Nb3Au2 [I4/mmm] / HISS+SOC / electronic density of states near the Fermi level (within about 0.2 eV) 0.518 states/eV per atom
HoSeH [P-6m2, no. 187] / DFT-LDA (remark: not the ground state) / electronic density of states near the Fermi level (within about 0.2 eV) 4.438 states/eV per atom / Fermi-surface average of vF 0.252 10⁵ m/s / degree of spin polarisation around EF -98.52 % / largest local magnetic moment (spin contribution) 3.797 Bohr magnetons
Ti3YN4 [P63/mmc, no. 194] / DFT-LDA / electronic density of states near the Fermi level (within about 0.4 eV) 0.367 states/eV per atom
In5Sc3 [Cmmm, no. 65] / r2SCAN+SOC / average volume per atom 22.5 Å3/atom
lanthanum vanadite (LaVO3) [Imma, no. 74] / HSE12 / average volume per atom 12.0 Å3/atom [expt.: LaVO3 (Pnma): volume 12.11 Å³/atom (diffraction)]
ScIrCoGe [F-43m] / r2SCAN meta-GGA / cell parameter a 6.135 Å / mass density 10.61 g/cc / average nearest-neighbor distance 2.657 Å / minimum first-shell distance around Ge 2.657 Å / maximum first-shell Ge–neighbour separation r_max 2.657 Å
Mg5Ni6Al [Immm] / DFT (PBEsol) / average volume per atom 13.3 Å3/atom
Ni2Ge [P-62m], -2% biaxial strain in the (0001) plane / DFT (PBEsol) / theoretical bandgap 0.00 eV
cubic CaTiO3 [Pm-3m] / HSE06 hybrid DFT / theoretical smallest direct gap 3.940 eV [expt.: CaTiO3 (orthorhombic perovskite, Pnma): smallest direct gap 3.5 eV (Gamma-Gamma, approximate)]
Al5InAs4P2 [P3m1, no. 156], at 2 GPa / HSE06 hybrid DFT / average volume per atom 22.3 Å3/atom
Pb2CdS3 [Immm] / PET-OMat-S (machine-learned potential) (remark: without LO-TO splitting) / top zone-centre optical mode 219 1/cm
RuMn7 [I4/mmm, no. 139] / DFT (PBEsol) / average volume per atom 11.1 Å3/atom